{"compound": "AsITa", "space_group": "P3m1", "method": "r²SCAN", "calculated band gap [eV]": 0.00}
{"compound": "Ni3TeO6", "space_group": "R3", "method": "SCAN", "calculated band gap [eV]": 1.11, "measured": "band gap 2.6 eV (single crystal, optical transmittance)"}
{"compound": "MgZnO2", "space_group": "C2/m", "method": "DFT-LDA", "calculated band gap [eV]": 1.99, "measured": "Mg0.5Zn0.5O (alloy): band gap 4.5 eV (film)"}
{"compound": "Cr₂NbSi₆", "space_group": "C222", "method": "TPSS", "calculated band gap [eV]": 0.00}
{"compound": "Al5PAs3Sb", "space_group": "Imm2", "system": "+2.4% biaxial strain in the (001) plane", "method": "TPSS", "calculated band gap [eV]": 1.22}
{"compound": "Ga₂In₂P₃Sb", "space_group": "Pm", "method": "GGA-PBEsol", "calculated band gap [eV]": 0.00}
{"compound": "alpha-N₄Si₃", "space_group": "P31c", "system": "+2.4% biaxial strain in the (10-10) plane", "method": "HSE06@PBE", "calculated band gap [eV]": 6.00, "measured": "unstrained N4Si3 (P31c): optical gap 5.6 eV (powder, diffuse reflectance edge)"}
{"compound": "Br₂CsISn", "space_group": "Amm2", "system": "-2% uniaxial strain along [001]", "method": "rSCAN", "calculated band gap [eV]": 0.16, "measured": "unstrained Br2CsISn (phase not stated): optical gap 1.65 eV (Tauc plot)"}
{"compound": "Cd2BeS2Se", "space_group": "P3m1", "method": "mBJ", "calculated band gap [eV]": 2.10}
{"compound": "Ti3MoN2", "space_group": "Imm2", "system": "-1.5% uniaxial strain along [001]", "method": "GGA-PBEsol", "calculated band gap [eV]": 0.00}
{"compound": "SiO2", "space_group": "P6222", "system": "+0.8% biaxial strain in the (10-10) plane", "method": "HSE06@PBE", "calculated band gap [eV]": 7.33, "measured": "unstrained SiO2 (quartz, P3121): band gap 9.0 eV (approximate)"}
{"compound": "FeRhNiAl", "space_group": "Pmmm", "method": "GGA-PBE", "calculated band gap [eV]": 0.00}
{"compound": "CaO₂Sn", "space_group": "P4mm", "method": "optB88-vdW", "calculated band gap [eV]": 1.51}
{"compound": "O₃SbSr", "space_group": "Pm3̄m", "method": "GGA-PBE", "calculated band gap [eV]": 0.00}
{"compound": "Rb2WTlF6", "space_group": "Fm-3m", "method": "GGA-PBEsol", "calculated band gap [eV]": 0.00}
{"compound": "LaZnPO", "space_group": "P4/nmm", "system": "+1% biaxial strain in the (100) plane", "method": "DFT-LDA", "calculated band gap [eV]": 0.46, "measured": "unstrained LaZnPO (P4/nmm): band gap 1.5 eV (approximate)"}